In the lab, Ag2CO3 (monoclinic, P21/m) shows a band gap of 2.36 eV (powder, UV-vis diffuse reflectance). HSE06@PBE gives Ag2CO3 (space group C2/m) a theoretical band gap of 1.91 eV.

DFT (PBEsol) predicts that HfTa3 (space group Cmmm) has a volume per atom of 18.5 A^3/atom.

As measured, unstrained KNbO3 (P4mm) has a volume of 12.98 Å³/atom (diffraction). PET-OMAD-S (machine-learned potential) gives rhombohedral perovskite KNbO3 (uniaxial strain ε = -0.8% along [11-20]) a volume per atom of 12.8 A^3/atom.

DFT (PBEsol) predicts that Al3As2Sb (space group P3m1) (uniaxial strain ε = +0.75% along [1-100]) has a mean ε_trans of -0.186 %.

rigid-ion Morse (force field) gives Ba3Sn2TiO9 (space group P4/mmm) (+0.8% isotropic strain within the (100) plane) a volume per atom of 13.8 A^3/atom.

DFT-LDA predicts that Zn3InScO6 (space group R3m) (cell parameters taken from Zn3InAlO6) has a theoretical lowest direct band-gap energy E_dir of 1.747 eV.

In experiments on GeTe (Fm-3m), a = 6.01 Å (rocksalt) and the density is 6.14 g/cm³ (halite). DFT (PBEsol) gives β-GeTe an a-axis lattice constant of 5.901 angstrom, a calculated density of 6.473 g/cc and an average nearest-neighbor distance ⟨d_NN⟩ of 2.950 angstrom.

DFT (PBE) predicts that CaSnO2S (space group P4/mmm) has a bulk elastic modulus of 97 GPa.

As measured, TiCu (P4/nmm) has a formation enthalpy of -22.2 kJ/mol (powder, calorimetry). DFT-LDA gives γ-TiCu (remark: doubtful: it includes the strain energy of another functional's geometry) an E_f of -0.15 eV/atom.

PBE+D3(BJ) predicts that Ga2SbBr (space group Cm) has a bulk elastic modulus of 16 GPa.

DFT (PBE) predicts that an atomically thin sheet of PbI2 has an effective mass of electrons of 0.26 m₀.

r2SCAN meta-GGA predicts that InCuAu2Sn2 (space group Immm) (remark: doubtful: it relaxed to a cell whose proportions differ from the given one's by over 8%) has a volume per atom of 20.5 A^3/atom.

PET-OMat-S (machine-learned potential) gives ZrGeH2 (space group Pmm2) (remark: doubtful: it relaxed to a cell whose proportions differ from the given one's by over 8%) an E_f of 0.01 eV/atom.

PBE+D3(BJ) predicts that ordered AlSe0.5S0.5 (space group R3m) (cell parameters taken from Ga2SeS) has an effective mass of electrons of 0.45 m₀.

rVV10 gives ordered AgCl0.5I0.5 (space group Amm2) an E_f of -0.46 eV/atom.

r2SCAN+D3(BJ) gives LaBiAl2O6 (space group P4_2/mcm) a m_h* (harmonic average over directions) of 1.022 m₀ and an energy difference ΔE with respect to the I-42m ordered configuration of 3.481 meV per atom.